Calculated properties

| Crystal | Space group | System | experimental value | Method | Remark | Theoretical E_gap [eV] |
|---|---|---|---|---|---|---|
| cubic Hf₃N₄ | - | under biaxial strain of +3% in the (110) plane | unstrained Hf3N4 (I-43d): band gap 2.05 eV (soft X-ray absorption and emission spectroscopy) | DD-r²SCANH+SOC | - | 1.86 |
| NbRu3 | I4/mmm | -3.6% uniaxial strain along [001] | unstrained NbRu3 (phase not stated): band gap 0 eV (a metal, no gap) | hybrid DFT (HSE06) | - | 0.00 |
| K₂TeI₆ | R3̄ | - | K2TeI6 (P21/c): optical gap 1.38 eV (optical) | rVV10 | - | 1.48 |
| InLiCs₂Cl₆ | Fm3̄m | in the Cs₂LiFeCl₆ lattice | - | hybrid DFT (HSE06) | - | 4.40 |
| Zn₂SnPbS₄ | R3m | - | - | DFT (LDA) | - | 0.00 |
| Cd₂Rh₃Ba | P6/mmm | - | - | HSE12+SOC | - | 0.00 |
| MgGeP2 | I-42d | - | MgGeP2 (sphalerite, F-43m): band gap 2.0 eV | WC | - | 1.30 |
| AlH₃ | R3̄c | - | optical gap 3.72 eV (powder, UV-vis diffuse reflectance absorption edge) | HSE06@PBE | - | 3.64 |
| In₆N₂P₃Sb | Pm | under biaxial strain of +1% in the (010) plane | - | hybrid DFT (HSE06) | - | 0.00 |
| AlIn₅As₆ | P3m1 | - | - | optB88-vdW | - | 0.00 |
| Ta₂Ba₄O₉ | P6₃/m | at 8 GPa | - | LC-ωPBE | - | 11.28 |
| MoTe₂ | - | 2D slab | - | hybrid DFT (HSE06) | - | 0.00 |
| In₃PAs₂ | Cm | - | In3PAs2 (alloy, F-43m): band gap 0.7 eV (0 K, transmission edge and photoluminescence) | hybrid DFT (HSE06) | - | 0.62 |
| VCsCl₆ | R3̄m | - | - | evGW@r²SCAN | - | 4.27 |
| Ni₈Pt₃Fe | P2/m | under biaxial strain of -3% in the (100) plane | - | DFT-PBEsol | - | 0.00 |
| AgCo₃Rh | R3m | - | - | DFT (r2SCAN) | - | 0.00 |
| Ni₅B₂ | Cmmm | moments aligned ferromagnetically | - | HISS | doubtful: the cell isn't fully relaxed | 0.00 |
| Sr₂TeI₂ | R3̄m | - | - | LDA (VWN) | - | 2.68 |
| C8H6N2O2S4 | P-1 | at 2 GPa | - | HSE06+D3 | - | 1.69 |
| BaAl2Ga2O7 | P63/m | - | - | hybrid DFT (HSE06) | - | 5.79 |
| YLiI₄ | P2/m | - | - | MN12-SX | - | 3.12 |
| W₃NbSe₆Te₂ | P6̄m2 | +0.8% [11̄00] uniaxial strain | - | r²SCAN+D3(BJ) | - | 0.00 |
| Sn₂InCuO₆ | R3 | under uniaxial strain of -4.5% in the [0001] direction, other dimensions fixed | - | hybrid DFT (HSE06) | doubtful | 0.53 |
| Ni3Au2AgIn2 | Amm2 | - | - | DFT (r2SCAN) | - | 0.00 |